First-principles data

When AlWMo2 in P2/m (+1.6% biaxial strain in the (100) plane) is calculated with r2SCAN, the volume is 15.8 Å³/atom.
We ran GFN1-xTB (tight binding) on SnSi5 in P-3m1, no. 164 and found that its volume is 23.4 Å³/atom.
When BiSb3S6 in R3m, no. 160 is calculated with PBE+D3(BJ), the volume is 24.0 Å³/atom.
When eta2-AlCu is calculated with PBE, the volume is 14.1 Å³/atom. In the lab, AlCu (C2/m) shows a volume of 14.03 Å³/atom (diffraction).
We ran PBEsol on LiGaO2 in P41212, no. 92 and found that its volume is 11.2 Å³/atom. As measured, LiGaO2 (Pna21) has a volume of 10.75 Å³/atom (diffraction).
We ran MACE-MPA-0 (machine-learned potential) on kesterite Cu2ZnSnSe4 (P = 2 GPa) and found that its volume is 23.2 Å³/atom. Experiment gives Cu2ZnSnSe4 (I-42m) at ambient pressure a volume of 22.93 Å³/atom (diffraction).
We ran PBE+D3(BJ) on WMoS4 in P-6m2 (+1.2% uniaxial strain along [0001]) and found that its volume is 17.5 Å³/atom.
We ran PBE on Ni5SiAs3 in C2/c, no. 15 and found that its volume is 13.7 Å³/atom.
We ran PBE on RbHgF3 in Pm-3m (+3% biaxial strain in the (001) plane) and found that its volume is 20.6 Å³/atom. Experimentally, unstrained RbHgF3 (Pm-3m) has a volume of 17.86 Å³/atom (diffraction).
We ran PBEsol on LiVOS in P3m1, no. 156 and found that its volume is 11.0 Å³/atom.
We ran MACE-MPA-0+D3(BJ) (machine-learned potential) on Ba3ZrTi2O9 in P4mm (-1% uniaxial strain along [001]) and found that its volume is 13.6 Å³/atom.
We ran r2SCAN+rVV10+SOC on Sc3InGa2N6 in P3m1 (-2.4% biaxial strain in the (0001) plane) and found that its volume is 10.4 Å³/atom.
When GdCuPb in P63/mmc, no. 194 is calculated with SevenNet-l3i5 (machine-learned potential), the volume is 23.4 Å³/atom.
When Ta3AlC2 MAX phase (-2.25% biaxial strain parallel to (0001)) is calculated with PET-OMAD-S (machine-learned potential), the volume is 12.7 Å³/atom. In experiments on unstrained Ta3AlC2 (P63/mmc), the volume is 13.18 Å³/atom (293 K, diffraction).
When WGeSi in Cm, no. 8 (+2% biaxial strain parallel to (001)) is calculated with PET-OMat-S (machine-learned potential), the volume is 15.0 Å³/atom.
We ran r2SCAN on SrCaRu2O6 in I-42m, no. 121 and found that its volume is 11.8 Å³/atom.
When Co3Ni5B4 in Amm2, no. 38 (-3% biaxial strain parallel to (001)) is calculated with PBE, the volume is 8.4 Å³/atom.
We ran PET-OMat-S+D3(BJ) (machine-learned potential) on SrTiO3 in R3m and found that its volume is 12.0 Å³/atom. Experimentally, SrTiO3 (Pm-3m) has a volume of 11.91 Å³/atom (diffraction).
When AlBP2 in Pm, no. 6 (+0.5% axial strain in the [001] direction) is calculated with PBE, the volume is 16.2 Å³/atom.
When Ni2PdSn in Fm-3m is calculated with rSCAN, the volume is 13.7 Å³/atom.
When Fe4Co3Pt in Cmmm, no. 65 (+1% axial strain in the [010] direction) is calculated with PBEsol, the volume is 11.7 Å³/atom.
We ran PBEsol on HfNb2TiO8 in Pm, no. 6 (P = 8 GPa) and found that its volume is 11.2 Å³/atom.
When In3Al2As2Sb3 in R3m (-1% biaxial strain in the (0001) plane) is calculated with PBE, the volume is 30.6 Å³/atom.
When Tm3Co3Hg8Ga in P4/mmm, no. 123 is calculated with PBE, the volume is 20.6 Å³/atom.